Computed values

| crystal | symmetry | system | theory | remark | highest Γ-point phonon frequency [cm⁻¹] | expt. |
|---|---|---|---|---|---|---|
| SnSeTe | - | atomically thin sheet, +3.6% biaxial strain in its plane | LDA | without LO-TO splitting | 210 | - |
| SnCSi6 | R3m | - | PET-OMat-S (machine-learned potential) | without LO-TO splitting | 567 | - |
| Al5Co3 | Im-3m | - | PBEsol | without LO-TO splitting | 504 | - |
| GeSb2Se4 | I-4m2 | - | PW91 | without LO-TO splitting | 133 | - |
| Pd3Li | Pm-3m | on the lattice of Pd3Sn | revPBE | without LO-TO splitting | 244 | - |
| LiAgIn2S4 | I-4 | - | PBEsol | without LO-TO splitting | 361 | - |
| Y4As2Se3 | P-6m2 | - | PET-MAD-S 1.6+D3(BJ) (machine-learned potential) | without LO-TO splitting | 246 | - |
| Mn2Co | Fmmm | - | PET-OMat-S (machine-learned potential) | without LO-TO splitting | 276 | - |
| tetragonal HfO2 | - | at 12 GPa | PBE | without LO-TO splitting | 695 | HfO2 (P21/c) at ambient pressure: highest zone-centre phonon 773 cm⁻¹ (Raman scattering) |
| Y2MnFeO6 | Fm-3m | - | PET-OMat-S (machine-learned potential) | without LO-TO splitting | 731 | - |
| WPI | - | atomically thin sheet, +3% biaxial strain in its plane | MACE-MPA-0 (machine-learned potential) | without LO-TO splitting | 259 | - |
| ZrSiC2 | P3m1 | - | PET-MAD-S 1.6 (machine-learned potential) | without LO-TO splitting | 891 | - |
| TiCoSi | P-62m | +1% biaxial strain in the (0001) plane | SevenNet-0 (machine-learned potential) | without LO-TO splitting | 392 | - |
| rutile-type ZrO2 | P42/mnm | -0.75% biaxial strain in the (001) plane | PBEsol | without LO-TO splitting | 782 | unstrained ZrO2 (monoclinic, P21/c): highest zone-centre phonon 757 cm⁻¹ (highest Raman-active mode, Raman spectroscopy) |
| CaH2 | P42/mnm | at 16 GPa | PET-MAD-S 1.6 (machine-learned potential) | without LO-TO splitting | 1608 | - |
| Bi6S2Se3Te4 | Cm | - | PET-OMat-S+D3(BJ) (machine-learned potential) | without LO-TO splitting | 192 | - |
| NiCuIn2 | P2/m | - | MACE-MPA-0 (machine-learned potential) | without LO-TO splitting | 215 | - |
| HfS2 | Fd-3m | - | PET-OMat-S (machine-learned potential) | without LO-TO splitting | 326 | HfS2 (1T, P-3m1): highest zone-centre phonon 337.4 cm⁻¹ (single crystal, 300 K, Raman scattering) |
| AlB2-type VB2 | - | -3% biaxial strain in the (0001) plane, other dimensions held | BLYP | without LO-TO splitting | 990 | - |
| LaHg2 | P6/mmm | - | LDA | without LO-TO splitting | 123 | - |
| CoSb6Te2 | P-62m | - | r2SCAN | without LO-TO splitting | 138 | - |
| SiGe | P3m1 | at 3 GPa | PBEsol | without LO-TO splitting | 495 | Si0.5Ge0.5 (diamond-type random alloy, Fd-3m): highest zone-centre phonon 490 cm⁻¹ (film, 300 K, Raman scattering) |
| B2NP | P-6m2 | - | GFN1-xTB (tight binding) | doubtful: it relaxed to a cell whose proportions differ from the given one's by over 8%; without LO-TO splitting | 1343 | - |
| In3GaSbP3 | R3m | -0.5% biaxial strain in the (0001) plane | PBE | without LO-TO splitting | 297 | - |